Computed values

We ran DFT (PBEsol) on the (001) surface of tetragonal Zr3CN2 (#139) (13.8 Å film) and found that its work function φ is 2.54 eV. When the (11-20) surface of CoNiAs2 (P-3m1) (3.6 Å film) is calculated with DFT (PBE), the work function φ is 4.78 eV. We ran PW91 on the (110) surface of B2 iron rhodium (8.4 Å film) and found that its density of states N(E) averaged over approximately EF ± 0.2 eV is 0.867 states/eV per atom, its spin polarization ratio near the Fermi energy is -56.92 % and its max. atomic spin moment ms is 3.219 μB. We ran DFT (PBEsol) on the (100) surface of θ-Al2Cu (I4/mcm) (9.1 Å film) (remark: doubtful: it includes the strain energy of another functional's geometry) and found that its E_surf is 1.49 J m⁻². In experiments on the (10-10) surface of ZnO (P63mc), the ionisation energy is 7.82 eV ((10-10) face). When the (10-10) surface of zinc oxide (ZnO) (11.2 Å film) is calculated with HSEsol, the ionization potential (IP) is 7.04 eV. We ran r2SCAN+rVV10 on monoclinic GaAl3PAs3 (#6) (remark: doubtful: it includes the strain energy of another functional's geometry) and found that its formation enthalpy is -0.58 eV/atom. We ran HSE03 on a slab model of the (111) surface of lithium telluride (Li2Te) (about 11 Å thick, with Cu for the outermost Li) and found that its CBM depth below vacuum is 3.66 eV. We ran HSE06@PBE on a sheet of MgSn3O4 (Pmm2) (2 layers) (remark: doubtful) and found that its CBM depth below vacuum is 3.56 eV.